DFT results

Calculations on Mg14SnSb in Amm2, #38 (-1.6% biaxial strain in the (001) plane) with DFT-PBEsol (remark: doubtful) yield an energy difference ΔE with respect to the unstrained lattice of 3.507 meV/atom.
Calculations on a freestanding sheet of WSSe with revPBE (remark: doubtful) yield an EA of 3.3 eV.
Calculations on α-PbO2-type ZnF2 with DFT-PBE yield a softest optical mode frequency at q = 0 (negative if unstable) of 110.3 cm-1, an ε_∞ (isotropic average) of 2.559 and a directionally averaged long-wavelength refractive index of 1.600. Experimentally, ZnF2 (rutile, P42/mnm) has a refractive index of 1.497 (single crystal).
With DFT-HSE06, we obtain for K2CuCl4 in P4/mmm, #123 (remark: not the ground state) a net magnetization of 0.1 μ_B/atom.
Calculations on ZrB2 in P6/mmm, #191 (on the lattice of TaB2) with DFT-PBE yield a density of states N(E) averaged over approximately E_F ± 0.2 eV of 0.101 states/eV per atom, a Voigt–Reuss–Hill shear modulus of 308.4 GPa, an E_Hill of 725.8 GPa, an elastic stiffness coefficient c11 of 762.0 GPa, an elastic stiffness coefficient c12 of 112.7 GPa and an elastic stiffness coefficient c13 of 243.1 GPa. When unstrained ZrB2 (P6/mmm) is measured, the shear modulus is 225 GPa (298 K, common value for TiB2, ZrB2 and HfB2), the Young's modulus is 450 GPa (ceramic), the C12 is 56.9 GPa (single crystal, 300 K) and the C13 is 120.5 GPa (single crystal, 300 K). When unstrained ZrB2 (hexagonal, P6/mmm) is measured, the C11 is 568 GPa.
With MACE-MPA-0 (machine-learned potential), we obtain for SbGaAs2 in R3m (remark: doubtful: the cell is unstable against strain in DFT) an elastic stiffness coefficient c11 of 58.56 GPa, an elastic stiffness coefficient c12 of 35.61 GPa, an elastic stiffness coefficient c13 of 21.37 GPa, an elastic stiffness coefficient c33 of 42.50 GPa and an elastic stiffness coefficient c44 of -39.47 GPa.
Calculations on TaCrN2 in P4/mmm, #123 (+4.5% biaxial strain in the (001) plane) with optB86b-vdW yield a net magnetization of 0.7 μ_B/atom.
With DFT (LDA), we obtain for CdSb4Te7 in P-3m1 an E_form of -0.2 eV per atom.
Calculations on SrAl2Si2 in P-3m1, #164 with r2SCAN+rVV10 yield a density of states N(E) averaged over approximately E_F ± 0.2 eV of 0.096 states/eV per atom.
Calculations on a sheet of SnGeSe2 (+4.8% biaxial strain in its plane) with DFT-PBEsol (remark: doubtful) yield an ionisation energy of 5.2 eV.
Calculations on bct Sn in I4/mmm with PBE+rVV10L yield a density of states N(E) averaged over approximately E_F ± 0.2 eV of 0.519 states/eV per atom and an avg. Fermi velocity v_F of 15.69 10⁵ m/s.
Calculations on B2 FeRh in Pm-3m with MS2 yield a density of states N(E) averaged over approximately E_F ± 0.2 eV of 0.888 states/eV per atom, an avg. Fermi velocity v_F of 3.116 10⁵ m/s, a spin polarization ratio near the Fermi energy of -80.64 % and a largest single-site spin moment (m_max) of 3.285 μB. In experiments on it, the ordered moment is 3 μB (CsCl structure, for Fe, neutron scattering).